Ba2ZrTiO6 (space group P4/mmm, No. 123), -1.5% isotropic strain within the (001) plane / PBE / V/N: 13.8 Å3/atom
TaZrCu (space group I4mm, No. 107) / WC (remark: doubtful: it includes the strain energy of another functional's geometry) / ΔEf: 0.03 eV atom⁻¹
ordered Mg0.4Zn0.6O (space group I-4m2, No. 119), pressure: 6 GPa / PBE / cell parameter a: 3.240 angstrom / c-axis lattice parameter: 22.40 angstrom / crystallographic density Dx: 4.585 g cm⁻³ / average nearest-neighbor distance: 1.964 angstrom / shortest bond length from Mg to its first coordination sphere: 1.954 angstrom / first-shell Mg bond distance (max.): 1.954 angstrom
HfZrMo2N4 (space group Pmm2, No. 25), Pmm2 ordering, 46% unlike pairs / PET-OMat-S (machine-learned potential) / V/N: 10.8 Å3/atom
LiBaGaP2 (space group I-4m2), +2% uniaxial strain along [001], other dimensions held / WC / calculated min. direct gap: 0.569 eV
YTi3N4 (space group Pm-3m, No. 221) / GFN1-xTB (tight binding) / arithmetic mean of the Voigt and Reuss shear moduli: 123.9 GPa / E_Hill: 304.5 GPa / C11: 388.0 GPa / C12: 86.94 GPa / C44: 108.8 GPa
ZrTa2C3 (space group Immm, No. 71) / r2SCAN / cell parameter a: 3.207 angstrom / cell length b: 4.545 angstrom / c-axis lattice parameter: 9.632 angstrom / crystallographic density Dx: 11.57 g cm⁻³ / average nearest-neighbor distance: 2.247 angstrom
Ge5Si2C (space group P3m1, No. 156), uniaxial strain ε = -3% along [11-20] / LDA (remark: doubtful) / electronic density of states near the Fermi level (within about 0.2 eV): 0.084 states/eV per atom
aluminum phosphate (AlPO4) (space group I-4, No. 82), uniaxial strain ε = -1.2% along [110] / AM05 / elastic strain energy: 0.212 meV atom⁻¹ / axial stress under uniaxial loading (tensile positive): -0.375 GPa
hcp aluminum (space group P63/mmc, No. 194) / PBE / V/N: 16.6 Å3/atom; vs measured: Al (Fm-3m): volume 16.41 Å³/atom (diffraction)
ordered Sc0.8In0.2N (space group R-3m, No. 166), +1.5% isotropic strain within the (10-10) plane / PBE / cell parameter a: 3.225 angstrom / c-axis lattice parameter: 39.87 angstrom / crystallographic density Dx: 5.004 g cm⁻³ / average nearest-neighbor distance: 2.264 angstrom / shortest bond length from N to its first coordination sphere: 2.247 angstrom / first-shell N bond distance (max.): 2.362 angstrom
W3MoS7Te, sheet, -2.4% biaxial strain in its plane / revTPSS (remark: doubtful) / effective mass of electrons: 0.75 m₀
ordered Sn0.25Si0.75C (space group P-43m, No. 215), +1% isotropic strain within the (111) plane / MACE-MPA-0 (machine-learned potential) / elastic strain energy: 3.049 meV atom⁻¹ / mean in-plane normal stress in the tension-positive convention: 4.097 GPa
Cd2SSe (space group Cm), +4.5% shear strain between [100] and [010] / LDA / effective mass of electrons: 0.07 m₀
AlNO4 (space group P3121, No. 152) / PBE (remark: doubtful) / reciprocal of the direction-averaged inverse hole effective mass: 6.748 m₀
ferroelectric lithium niobate (space group R3c, No. 161) / PBEsol (remark: without LO-TO splitting) / highest optical phonon frequency at Γ: 877 cm-1; vs measured: LiNbO3 (R-3): highest zone-centre phonon 738 cm⁻¹ (powder, Raman scattering)
Pd3Ni5 (space group P2/m, No. 10) / PBEsol / magnetization M: 0.56 μB/atom
In2NAs (space group R3m), -0.5% biaxial strain in the (11-20) plane / PBE / V/N: 22.2 Å3/atom
Ba2TiSnO6 (space group Fm-3m) / rigid-ion Morse (force field) / V/N: 13.4 Å3/atom
LaCuAl3 (space group I4mm, No. 107) / PET-MAD-S 1.6 (machine-learned potential) / min. optical phonon freq. at Γ (imag. as negative): 98.17 cm-1
HfSnSe4 (space group P-3m1, No. 164), +0.8% isotropic strain within the (0001) plane / HSE06@PBE / calculated energy band gap: 0.95 eV
Ga2AlBAs4 (space group Pm), +1.5% uniaxial strain along [100] / GFN1-xTB (tight binding) / V/N: 20.4 Å3/atom
RbCdScN2 (space group P-4m2, No. 115) / LDA / V/N: 19.9 Å3/atom
SnBi4Te7 (space group P-3m1, No. 164) / GFN1-xTB (tight binding) / V/N: 29.5 Å3/atom